We ran a calculation of effective masses (r2SCAN on HSE06's structure, without spin-orbit coupling) on zinc-blende GaAs [F-43m] and found that its hole mass in the lightest direction is 0.36 mₑ, its hole mass in the heaviest direction is 0.36 mₑ, its density-of-states mass of the holes is 1.24 mₑ, its holes' distance to the next band at their edge is 0.00 eV and its holes' least distance to the next band, among the states near their edge is 0.00 eV. In experiments on it, the hole mass is 0.45 m_e (300 K). When Na2H2SO5 [Pmn21, No. 31] is calculated with a learned potential, on a structure that the potential relaxed and DFT didn't, the volume by a learned potential, on a structure that it relaxed and DFT didn't is 11.28 Å³ per atom, the formation energy by a learned potential, on a structure that it relaxed and DFT didn't is -1.760 eV per atom and the energy above rivals by a learned potential, on a structure that it relaxed and DFT didn't is 29 meV per atom. We ran HSE06 on K2ZnSnSe4 [I-4] and found that its calculated band gap is 2.34 eV. When Ba2SbI [P63/mmc, No. 194] is calculated with r2SCAN+rVV10, the energy of formation is -1.66 eV/atom. We ran r²SCAN on sodium cyanamide [C2/m, No. 12] and found that its calculated band gap is 3.58 eV. We ran derived from perturbation theory for the dielectric response (r2SCAN) on hafnium disulphide [Fd-3m, No. 227] and found that its largest principal refractive index is 2.77 and its largest principal Born charge of Hf is 8.86 e. We ran r²SCAN on K2Li2ZrTe4 [C2/m, No. 12] and found that its volume is 30.4 Å³/atom. We ran r²SCAN on CaCd2As2 [P-3m1, No. 164] and found that its mean electron mass is 0.10 m_e. We ran HSE06 on MgBe2As2 [P-3m1, No. 164] and found that its calculated least direct gap is 3.19 eV and its density is 4.04 g/cm³. When Zr6IrBi2 [P-62m, No. 189] is calculated with PBEsol with the coupling to phonons, the Sommerfeld coefficient γ is 21.78 mJ/(mol K²). When As8O11 [P1, No. 1] is calculated with r2SCAN with independent particles and G0W0's gap, the electronic permittivity by independent particles is 3.77, the Abbe number is 23.4, the spread of the onset of absorption between polarisations is 0.61 eV and the absorption coefficient at 230 nm is 28.14 per μm. We ran r2SCAN+rVV10 on BaAg2SiSe4 [I-42m, No. 121] and found that its lowest optical vibration is -15 cm⁻¹ and its highest vibration at Γ, with the longitudinal shift is 428 cm⁻¹. We ran r²SCAN on barium dibromide [R3m, No. 160] and found that its volume is 42.7 Å³/atom. In the lab, BaBr2 (Pnma) shows a volume of 33.90 Å³/atom (diffraction). When VMoO5(OH) [Cm, No. 8] is calculated with r²SCAN, the net moment is 0.00 μB/atom. We ran HSE06 on Ba(IO3)2 [Cm] and found that its calculated least direct gap is 4.33 eV. We ran r2SCAN, of the electrons alone, at long wavelengths on KNa(IO3)2 [R3, No. 146] and found that its refractive index is 1.787 and its birefringence is 0.102. When lead(II) molybdate [I41/amd, No. 141] (gap: own, wavelength: 589, thickness: 500) is calculated with r2SCAN with independent particles and r2SCAN's gap, where absorption reaches 1 per μm, the photon energy at which absorption reaches 1 per μm is 3.23 eV. When B-tantalum(V) oxide (temperature: 300) is calculated with Boltzmann equation in r2SCAN, the mean lattice thermal conductivity in r2SCAN at 300 K is 9 W/(m K), the lattice thermal conductivity in its worst direction at 300 K by the Boltzmann equation in r2SCAN is 6.07 W/(m K), the ratio of the best direction's lattice thermal conductivity to the worst's at 300 K by the Boltzmann equation in r2SCAN is 1.92, the mean width of the phonons, as a share of their frequency, at 300 K by the Boltzmann equation in r2SCAN is 1.7 % and the share of the lattice thermal conductivity that is tunnelling between modes at 300 K by the Boltzmann equation in r2SCAN is 5 %. When Ta2O5 (phase not stated) is measured, the thermal conductivity is 0.12 W/(m K) (cross-plane, 0.5-2.0 um sputtered film on silicon). When LiTc3Pd2 [P-6m2, No. 187] is calculated with PBEsol, the phonon-limited resistivity at 300 K is 24.6 μΩ cm. When PtSbSe [P213, No. 198] is calculated with r²SCAN, the energy of formation is -0.47 eV/atom. We ran r²SCAN on CaMgBi2 [P4/nmm, No. 129] and found that its states at Fermi level is 0.203 per eV per atom. When Nb5W [Cmmm, No. 65] is calculated with PBEsol, the logarithmic mean energy of the phonons that couple is 14.6 meV, the London penetration depth without defects is 35 nm, the coherence length without defects is 54 nm, the spread of the superconducting gap over the Fermi surface is 27 % and the product of λ and the phonons' mean square energy is 290 meV². We ran PBEsol, at 300 K with vibrations on niobium diboride [I41/amd, No. 141] and found that its volume at 300 K with vibrations by PBEsol is 9.18 Å³ per atom. We ran r²SCAN on Ba5Mg30P7 [P4/mmm, No. 123] and found that its net moment is 0.00 μB/atom. We ran r2SCAN+rVV10 on LiSrBi2Br [P4/nmm, No. 129] and found that its volume is 36.8 Å³/atom. We ran HSE06 on yttrium(III) carbonate [Cm, No. 8] (remark: without LO-TO splitting) and found that its top optical phonon is 1603 cm-1. When CsAg2AuS2 [C2/m, No. 12] is calculated with r2SCAN+rVV10, the net moment is 0.00 μB/atom. When Tl2BaF4 [I4/mmm, No. 139] is calculated with r2SCAN, of the electrons alone, at long wavelengths, the refractive index is 1.791 and the birefringence is 0.099. We ran r²SCAN on SrPtP [I41md, No. 109] and found that its net moment is 0.00 μB/atom. When CaCuO3 [Pm-3m] is calculated with PBEsol, the density is 4.79 g/cm³ and the states at Fermi level is 0.66 per eV per atom. We ran r2SCAN+rVV10, for the best-conducting or the mean polarisation on PbZrCl2 [P-6m2, No. 187] and found that its energy of the lowest plasmon for the best-conducting or the mean polarisation is 1.54 eV. When magnesium orthogermanate [P4122, No. 91] (temperature: 300, bands: hse06, carriers: electrons, doping: 19) is calculated with perturbation theory (r2SCAN), the electronic permittivity, as AMSET was given it is 3.1.